## MnFeNi [#8], +0.75% strain applied along the [010] axis
DFT-PBE results
net spin moment: 0.00 Bohr magnetons per atom

## VNbCN [#25]
DFT-r2SCAN results
density: 6.098 g/cc
average nearest-neighbor distance ⟨dNN⟩: 1.996 Å
unit-cell edge length a: 3.527 Å
b: 4.270 Å
unit cell dimension c: 6.142 Å
mean bond length between the V site and its 4 nearest neighbours: 2.029 Å

## Mg2TiSiO6 [#146], -1% strain applied along the [1-100] axis
PET-MAD-S 1.6 (machine-learned potential) results
volume per atom: 9.4 Å³ per atom

## ordered ZrSe1.5S0.5, ultrathin sheet, -3% equibiaxial in-plane strain
MS2 results
average electron effective mass: 0.33 mₑ

## wurtzite CdS, at a pressure of 1 GPa
DFT-r2SCAN results
calculated minimum vertical band gap: 1.643 eV
observed: CdS (P63mc) at ambient pressure: band gap = 2.4 eV (bulk)

## TiWRu2 [P4/mmm]
PET-MAD-S 1.6 (machine-learned potential) results
incompressibility: 214 GPa

## TaVAsP [#44]
vdW-DF-cx results
remark: doubtful: it includes the strain energy of another functional's geometry
ΔEf: -0.65 eV/atom

## Sr2InSbO6 [P4/mmm]
MACE-MPA-0+D3(BJ) (machine-learned potential) results
shear modulus (VRH average): 66.75 GPa
E_VRH: 170.0 GPa
c11: 269.6 GPa
c12: 64.41 GPa
c13: 56.70 GPa
c33: 234.3 GPa

## H2GeMoO6 [#148]
DFT-HSE06 results
calculated minimum vertical band gap: 2.913 eV

## TiSi [#65], at a pressure of 7.5 GPa
DFT-r2SCAN results
electronic DOS in a window of about ±0.2 eV centered on the Fermi energy: 0.480 states/eV per atom

## cubic CaNbO3
DFT (LDA) results
electronic DOS in a window of about ±0.2 eV centered on the Fermi energy: 0.226 states/eV per atom
shear modulus (VRH average): 70.06 GPa
E_VRH: 188.8 GPa
c11: 425.3 GPa
c12: 97.36 GPa
c44: 36.32 GPa

## ordered MoS0.5SeTe0.5 [#156], +0.8% isotropic strain within the (0001) plane
MACE-MPA-0+D3(BJ) (machine-learned potential) results
wavenumber of the lowest-lying optical phonon at the Brillouin zone centre (negative if imaginary): 16.81 1/cm

## Ta2NbWS8 [#2]
PET-MAD-S 1.6 (machine-learned potential) results
remark: without LO-TO splitting
maximum zone-center phonon frequency (no LO-TO splitting): 445 1/cm

## Cu2PdSn [#225]
DFT (LDA) results
ΔEf: -0.12 eV/atom

## NbW2MoSi8 [#10]
DFT (LDA) results
ΔEf: -0.50 eV/atom

## MgSn2ZnO4 [Pmmm], on the lattice of MgCu2ZnO4
r²SCAN+rVV10 results
calculated band-gap energy: 0.00 eV

## ordered W0.5Mo0.5N [#51]
DFT-r2SCAN results
calculated band-gap energy: 0.00 eV

## In2GaAlS5O [#8], -3.6% strain applied along the [010] axis
optB88-vdW results
average electron effective mass: 0.19 mₑ

## rutile (TiO2), +3.6% isotropic strain within the (001) plane
DFT (LDA) results
volume per atom: 10.6 Å³ per atom
observed: unstrained TiO2 (P42/mnm): volume = 10.39 Å³/atom (300 K, diffraction)

## ordered NbW0.5Mo0.5S4 [#25]
DFT-r2SCAN results
electronic DOS in a window of about ±0.4 eV centered on the Fermi energy: 0.398 states/eV per atom

## K2TlInO2Se2 [#25], +3.6% shear, axes [100] and [001]
DFT-PBEsol results
calculated band-gap energy: 0.00 eV

## Ba3ZrTi2O9 [Pmm2], +1% uniaxial strain along [001]
DFT-r2SCAN results
volume per atom: 13.8 Å³ per atom

## InSbSeTe2 [#160], -3% isotropic strain within the (0001) plane
PET-MAD-S 1.6+D3(BJ) (machine-learned potential) results
volume per atom: 28.8 Å³ per atom

## Au4In7Sb [#38], +1.5% strain applied along the [010] axis
DFT-PBEsol results
largest Sb–ligand distance in the first coordination shell: 2.870 Å
mean lateral strain ε_lat: -0.517 %

## MnCoNi6 [#123], -1.5% strain applied along the [001] axis
DFT-PBE results
mean lateral strain ε_lat: 0.555 %

## MgSc2S4 thiospinel
DFT-r2SCAN results
average electron effective mass: 0.56 mₑ

## TlGaTeSe [#127]
DFT-PBE results
remark: doubtful: it includes the strain energy of another functional's geometry
ΔEf: -0.44 eV/atom

## ordered Hf0.5Zr0.5SiO4 [#119], -4.5% isotropic strain within the (110) plane
DFT-PBE results
average electron effective mass: 1.60 mₑ

## MnCoPtNi [#25], +0.5% isotropic strain within the (100) plane
DFT (LDA) results
electronic DOS in a window of about ±0.2 eV centered on the Fermi energy: 1.361 states/eV per atom
mean Fermi speed: 2.022 10⁵ m/s
spin polarization near EF: -4.02 %
highest spin moment of any atom: 3.088 Bohr magnetons

## ordered Ru2Sb0.5P0.5 [#99]
rev-vdW-DF2 results
electronic DOS in a window of about ±0.2 eV centered on the Fermi energy: 0.939 states/eV per atom

## Ti4TaC5 [#139]
MACE-MPA-0 (machine-learned potential) results
incompressibility: 291 GPa

## Li2O [#225]
DFT-PBE results
remark: without LO-TO splitting
maximum zone-center phonon frequency (no LO-TO splitting): 528 1/cm
observed: highest zone-centre phonon = 520 cm⁻¹ (antifluorite, powder, Raman spectroscopy)